First-principles data

Compound & Space group & Functional & Atomic volume [A^3/atom] & measured \\
\hline
RbK3(TeO3)2 & P-3 & r²SCAN+rVV10 & 20.0 & - \\
Ag3MgCa2 & P6_3/mmc & DFT (r2SCAN) & 22.8 & - \\
ordered Mg0.5Cd0.5Te0.5Se0.5 & R3m & HSE06+D3 & 29.3 & - \\
dysprosium disulfide & P4/nmm & DFT (r2SCAN) & 19.6 & - \\
thortveitite-type indium digermanate & - & DFT (r2SCAN) & 13.0 & volume 12.54 Å³/atom (diffraction) \\
Ag2PbSe2 & P-3m1 & rev-vdW-DF2 & 24.5 & - \\
AlCoSc & Cmcm & DFT (r2SCAN) & 15.5 & - \\
wurtzite HgSe & P63mc & HSE06+D3 & 28.2 & HgSe (F-43m): volume 28.15 Å³/atom (diffraction) \\
Al4Np & Imma & DFT (r2SCAN) & 19.0 & - \\
Ni3O4 & Cmmm & r²SCAN+U+rVV10 & 9.8 & - \\
Nb6RhPd & Pm-3 & DFT (r2SCAN) & 17.2 & - \\
Tl2Mn2O7 & Fd-3m & hybrid DFT (HSE06) & 10.9 & - \\
RbCO2F & P2_1/m & DFT (r2SCAN) & 18.2 & - \\
Cu2Ni7 & P-3m1 & DFT (r2SCAN) & 10.7 & - \\
ordered W0.5Mo0.5Si2 & P4/mmm & DFT (r2SCAN) & 13.4 & - \\
anti-Ruddlesden-Popper Ca4Sb2O & I4/mmm & r²SCAN+rVV10 & 25.2 & volume 25.53 Å³/atom (diffraction) \\
In4HgP4S & R3m & r²SCAN+rVV10 & 25.5 & - \\
Mg4Mn5Te3O18 & P-1 & hybrid DFT (HSE06) & 11.6 & - \\
TiTaN3 & Pnma & hybrid DFT (HSE06) & 9.7 & - \\
In15AgAs16 & I-43m & r²SCAN+rVV10 & 27.9 & - \\
Sr2Au3Zn5 & Ibam & DFT (r2SCAN) & 20.9 & - \\
Mg4RhAg3 & P4/mmm & DFT (r2SCAN) & 17.1 & - \\
Y2SiP & Cmcm & DFT (r2SCAN) & 22.5 & - \\
Sn2K2Se5 & C2/c & r²SCAN+rVV10 & 29.6 & - \\